DFT-r2SCAN run on RuSr₃O₆ [P1] finished: volume = 14 Å³/atom
DFT-r2SCAN run on MgAg₂CaF₆ [P2₁/c] finished: mean on site force constant (Ag) = 53 N/m, mean on site force constant (Ca) = 166 N/m, mean on site force constant (Mg) = 190 N/m, mean on site force constant (F) = 87 N/m
r2SCAN+rVV10 run on Ga₂MgSe₂S₂ [R-3m], for T = 600 K finished: median speed (heat carriers along the best direction) = 2.0 km/s, median lifetime (heat carriers along the best direction) = 13 ps
r2SCAN+rVV10 and r2SCAN run on BaAgAuGeS4 [C2] finished: largest shear thickness coupling k2 = 5.2 %, largest clamped film e31f = 0.36 C/m², largest harvesting figure = 1.2 GPa
DFT-r2SCAN run on Ti₂ThO₆ [C2/c] finished: volume = 12 Å³/atom; vs experiment: volume = 12.07 Å³/atom (diffraction)
r2SCAN+U run on CrFeMgO₄ [P4₁22], for T = 600 K finished: frequency below which heat is carried (50%) = 76 cm-1, frequency below which heat is carried (90%) = 139 cm-1
DFT-r2SCAN run on Ba3Ir4Sn4 [I-43m] finished: resistivity rise at 300 K = 0.35 % per K, resistivity at 77 K = 16 μΩ cm, resistivity of 8nm wire along best of three axes at 300 K = 120 μΩ cm, current weighted mean free path at 300 K = 4.2 nm, Drude lifetime at 300 K = 9.5 fs, electronic thermal conductivity by Wiedemann Franz at 300 K = 9.2 W/(m K)
HSE06 + spin-orbit coupling run on ordered WSe₀.₅S₁.₅ [Pm] finished: undoped Seebeck coefficient (900 K) = -76 μV/K